First-principles data

delta-CuTi | DFT-PBE | volumetric mass density 6.443 g cm⁻³ | avg. NN distance r<sub>NN</sub> 2.723 Å | a-axis lattice constant 2.739 Å | unit cell dimension c 3.828 Å | mean distance d<sub>avg</sub> of the 12 nearest atoms from the Cu site 2.728 Å; vs experimental value: a = 3.14, c = 2.856 Å (δ, L1_0); CuTi (amorphous): density 6.25 g/cm³
GaInO<sub>3</sub> II, ε_[0001] = -1.5%, uniaxial | DFT-PBE | average electron effective mass 0.17 mₑ
monoclinic Ni<sub>3</sub>Fe<sub>5</sub> (C2) | PET-OMat-S (machine-learned potential) | E<sub>f</sub> 0.0 eV per atom
orthorhombic HfGeTi<sub>2</sub>Se<sub>8</sub> (Pmm2) | optB86b-vdW | mean density of states in a window of roughly ±0.4 eV centred on E<sub>F</sub> 0.323 states/eV per atom
monoclinic In<sub>2</sub>Cd<sub>3</sub>SiO<sub>8</sub> (Cm), ε<sub>biax</sub> = +1% in the (100) plane | DFT-PBE | distance from In to its farthest first-shell neighbor 2.504 Å | strain perpendicular to the (100) plane -0.880 %
cubic Mo<sub>2</sub>TaNb (Fm-3m) | DFT-PBEsol | atomic volume 16 Å3/atom
tetragonal GeSiO<sub>4</sub> (I4<sub>1</sub>md), ε_[110] = +1%, uniaxial | DFT-PBEsol | a-axis lattice constant 6.112 Å | unit cell dimension c 5.567 Å | volumetric mass density 5.260 g cm⁻³ | avg. NN distance r<sub>NN</sub> 1.790 Å | minimum distance from Si to its nearest neighbors 1.767 Å | distance from Si to its farthest first-shell neighbor 1.867 Å
trigonal Nb<sub>2</sub>TiHfC<sub>2</sub>N<sub>2</sub> (P3m1), ε_[11-20] = -1%, uniaxial | CHGNet 0.3.0 (machine-learned potential) | atomic volume 11 Å3/atom
hexagonal GaInY<sub>2</sub>O<sub>6</sub> (P-6m2) | GW (G₀W₀@PBE) | calculated E<sub>g</sub> 3.8 eV
monoclinic CoIrSi<sub>2</sub> (P2<sub>1</sub>) | DFT-PBEsol (remark: without LO-TO splitting) | highest-frequency Γ mode without LO–TO splitting 423 cm⁻¹
orthorhombic Cr<sub>3</sub>B<sub>4</sub> (Immm), ε<sub>biax</sub> = +4.5% in the (100) plane | DFT-PBEsol | distance from B to its farthest first-shell neighbor 1.812 Å | strain perpendicular to the (100) plane -2.777 %
Hf2Sn3O10 (Cmmm) | AM05 | average electron effective mass 0.32 mₑ
orthorhombic Bi<sub>2</sub>V<sub>3</sub>Sc<sub>3</sub> (Amm2), under an applied pressure of 1 GPa | DFT-PBEsol (remark: doubtful) | mean density of states in a window of roughly ±0.2 eV centred on E<sub>F</sub> 1.169 states/eV per atom
tetragonal Sn<sub>4</sub>PbSe<sub>5</sub> (I4/mmm) | DFT-r2SCAN | a-axis lattice constant 4.278 Å | unit cell dimension c 30.26 Å | volumetric mass density 6.458 g cm⁻³ | avg. NN distance r<sub>NN</sub> 2.985 Å
monoclinic CSiO<sub>4</sub> (C2) | DFT-PBE | mean distance d<sub>avg</sub> of the 4 nearest atoms from the C site 1.395 Å
orthorhombic FeSb<sub>2</sub> (Pnnm) | PET-OMat-S (machine-learned potential) | atomic volume 20 Å3/atom; vs experimental value: volume 20.32 Å³/atom (diffraction)
orthorhombic Ti<sub>3</sub>SrBa<sub>2</sub>O<sub>9</sub> (Cmmm) | MACE-MPA-0 (machine-learned potential) | atomic volume 13 Å3/atom
sederholmite (NiSe) | DFT-PBEsol | atomic volume 15 Å3/atom; vs experimental value: volume 15.55 Å³/atom (diffraction)
rhombohedral NbTaAg<sub>2</sub>O<sub>6</sub> (R-3) | DFT-PBEsol | hole effective mass (harmonic mean over directions) 1.637 mₑ | G<sub>Hill</sub> 68.29 GPa | Hill-averaged Young's modulus 183.4 GPa | elastic modulus C<sub>11</sub> 300.4 GPa | elastic modulus C<sub>12</sub> 129.2 GPa
SrCuOS (Cmcm) | DFT-PBEsol | E<sub>f</sub> -1.4 eV per atom
monoclinic Bi<sub>6</sub>S<sub>2</sub>Se<sub>3</sub>Te<sub>4</sub> (Cm) | PBE+D3(BJ) | E<sub>f</sub> -0.3 eV per atom
c-BAs | GW (G₀W₀@PBE) | calculated E<sub>g</sub> 1.8 eV; vs experimental value: band gap 1.82 eV (cubic (zinc blende), single crystal, 300 K, UV-visible absorption)
CoCl<sub>2</sub>, 2D slab, +0.75% uniaxial strain along the shortest lattice vector | DFT-r2SCAN | net magnetization 1.0 μB/atom
cubic TaAlBa<sub>2</sub>O<sub>6</sub> (Fm-3m), C2/m starting geometry | r2SCAN+D3(BJ) | bulk modulus B 182 GPa